Computed values

## Ti₂MnPt₂CoAl₂ [P4̄m2]
N12 results
net magnetization: 0.13 μ_B/atom

## NaLiRaSnSe₄ [I4̄]
DD-r2SCANH results
calculated bandgap: 3.50 eV

## Li₂CdGeSe₂Te₂ [C2]
SCAN+rVV10 results
remark: doubtful: it includes the strain energy of another functional's geometry
total-energy difference E − E(ordered Fmm2): -4.660 meV atom⁻¹

## B₅PAs₃Sb [R3m], (0001) biaxial strain, ε = +1%
DFT (r2SCAN) results
a-axis length: 3.455 Å
c lattice constant: 41.85 Å
calculated density: 4.969 g/cm3
avg. NN distance rNN: 2.059 Å
minimum first-shell distance around P: 1.953 Å
longest P–X distance (X = first-shell neighbor): 2.087 Å

## Au₉AlSn₂ [P4/mmm]
DFT (r2SCAN) results
E_f: -0.03 eV atom⁻¹

## In3Sn4 [C2/m]
DFT (r2SCAN) results
E_f: 0.12 eV atom⁻¹

## Fe₁₂Si₅ [R32]
PET-OMat-S (machine-learned potential) results
softest optical mode frequency at q = 0 (negative if unstable): 71.00 cm-1

## V₃In₂ [R3̄m], at 2 GPa
DFT (r2SCAN) results
volume per atom: 16.1 Å3/atom

## ordered CdSe₀.₈Te₀.₂ [R3m], (112̄0) biaxial strain, ε = +0.5%
Stillinger-Weber (force field) results
volume per atom: 29.0 Å3/atom

## Zr₂MnCu [Immm]
DFT (LDA) results
remark: doubtful: it includes the strain energy of another functional's geometry
energy measured from that of the P4/mmm ordering with an unlike-pair fraction of 33%: 19.40 meV atom⁻¹

## Ba2NiO3F [P4/nmm]
hybrid DFT (HSE06) results
elastic stiffness coefficient c13: 60.89 GPa
elastic stiffness coefficient c33: 124.1 GPa
elastic stiffness coefficient c44: 36.22 GPa
largest atomic spin magnetic moment: 1.170 μ_B
polycrystalline Poisson's ratio ν (Hill average): 0.299
vL (polycrystal): 4.704 km s⁻¹

## AlAsSiS [P3m1], (0001) biaxial strain, ε = +1%
PET-OMAD-S+D3(BJ) (machine-learned potential) results
strain energy: 1.718 meV atom⁻¹
half-trace of the in-plane stress tensor (compression negative): 1.385 GPa

## chalcopyrite copper aluminum diselenide, -1% strain applied along the [001] axis
DFT-PBEsol results
calculated minimum vertical band gap: 0.952 eV
expt.: unstrained CuAlSe2 (chalcopyrite, I-42d): band gap = 2.7 eV (298 K)

## Ti₄NiRh [P4/mmm]
DFT-PBEsol results
589 nm reflectivity: 64.17 %
index of refraction n for 589 nm light: 3.328
extinction coefficient at 589 nm: 4.292
index of refraction n for 193 nm light: 0.871
extinction coefficient at 193 nm: 2.384

## Hg₃ZnS₂Se₂ [P3m1], +1% strain applied along the [11̄00] axis
DFT-PBEsol results
volume per atom: 25.5 Å3/atom

## copper metavanadate [P1̄]
DFT-PBEsol results
largest atomic spin magnetic moment: 0.543 μ_B
expt.: ordered moment = 0.72 μB (for Cu, assuming one of two possible magnetic structures, extrapolated to 0 K, by neutron diffraction, on a powder)